r2SCAN predicts that Mn$_9$Co$_{16}$Si$_7$ (No. 225) has a V/N of 11.0 A^3/atom.

r2SCAN gives MoNi$_4$P (No. 63) a V/N of 11.4 A^3/atom.

r2SCAN predicts that Sc$_2$Ir$_2$B (No. 74) has a V/N of 14.5 A^3/atom.

r²SCAN+U+rVV10 predicts that InCrBr7 (P-1) has a V/N of 34.2 A^3/atom.

r2SCAN predicts that ZnGa$_2$SiN$_4$ (No. 7) has a V/N of 10.8 A^3/atom.

r2SCAN gives Cs15Bi(PO4)4Se4 (P1) a V/N of 28.1 A^3/atom.

r2SCAN predicts that MgZr(BO$_3$)$_2$ (No. 148) has a V/N of 9.9 A^3/atom.

r2SCAN gives Y$_2$ZnGeO$_6$ (No. 33) a V/N of 12.8 A^3/atom.

r2SCAN predicts that NdCrO$_3$ (No. 62) has a V/N of 11.5 A^3/atom. In the lab, it shows a volume of 11.33 Å³/atom (diffraction).

r2SCAN gives TaZn (No. 53) a V/N of 15.6 A^3/atom.

r2SCAN gives PbAlF$_7$ (No. 2) a V/N of 11.8 A^3/atom.

r2SCAN predicts that Co$_2$Pd$_7$Te$_6$ (No. 5) has a V/N of 20.9 A^3/atom.